Calculated properties

Calculations on copper hafnium zirconium selenide (Cu₄HfZrSe₆) (Pm) (+0.8% axial strain in the [010] direction) with PET-OMAD-S+D3(BJ) (machine-learned potential) yield a cell volume per atom of 19.3 Å³ per atom.

With rev-vdW-DF2, we obtain for hafnium vanadium tin sulfide (HfVSn₃S₁₀) (P3m1) a cell volume per atom of 21.7 Å³ per atom.

Calculations on LuF3 (Pm-3m) (+1.2% uniaxial strain along [001]) with MACE-MPA-0 (machine-learned potential) yield a cell volume per atom of 19.4 Å³ per atom.

With GGA-PBEsol, we obtain for intermetallic Co₇Al₂ (P3̄m1) a cell volume per atom of 10.9 Å³ per atom.

With r²SCAN, we obtain for PdCo₃GeSi₃ (R3) (under 5 GPa pressure) a cell volume per atom of 11.5 Å³ per atom.

With PET-OMAD-S+D3(BJ) (machine-learned potential), we obtain for VNO₂F₆ (Cmmm) (under 2 GPa pressure) a cell volume per atom of 11.5 Å³ per atom.

Calculations on Hf2ReS3Se3 (Cm) (+0.5% biaxial strain in the (001) plane) with HSE06+D3(BJ) yield a cell volume per atom of 20.5 Å³ per atom.

With GGA-PBEsol, we obtain for yttrium iron carbide (Y₂FeC) (Immm) ((001) in-plane biaxial strain of +1%) a cell volume per atom of 20.2 Å³ per atom.

With SevenNet-l3i5 (machine-learned potential), we obtain for intermetallic Sr₄Ni₃PdIn₄ (Pm) a cell volume per atom of 24.4 Å³ per atom.

With HSE, we obtain for Al₂Se₃S₂ (Cm) (+1% axial strain in the [010] direction) a cell volume per atom of 24.4 Å³ per atom.

Calculations on intermetallic UCo₂ (Fd3̄m) with SevenNet-0 (machine-learned potential) yield a cell volume per atom of 13.8 Å³ per atom. In experiments on it, the volume is 14.16 Å³/atom (diffraction).

With r²SCAN+D3(BJ), we obtain for Ti₃S₄Te₂ (P3̄m1) ((0001) in-plane biaxial strain of -0.75%) a cell volume per atom of 21.4 Å³ per atom.

Calculations on Bi₃AsTe₆ (R3m) with GFN1-xTB (tight binding) yield a cell volume per atom of 28.7 Å³ per atom.

Calculations on IF₅ (Cmc2₁) (under 1 GPa pressure) with PET-OMAD-S+D3(BJ) (machine-learned potential) yield a cell volume per atom of 15.5 Å³ per atom. Measurements on IF5 (C2/c) at ambient pressure find a volume of 15.91 Å³/atom (diffraction).

Calculations on thallium manganese tin fluoride (Tl₄MnSnF₁₂) (R3̄m) (under 2 GPa pressure) with SevenNet-0 (machine-learned potential) yield a cell volume per atom of 17.2 Å³ per atom.

Calculations on Cs₂LiRuC₆N₆ (Fm3̄m) with r²SCAN yield a cell volume per atom of 19.2 Å³ per atom.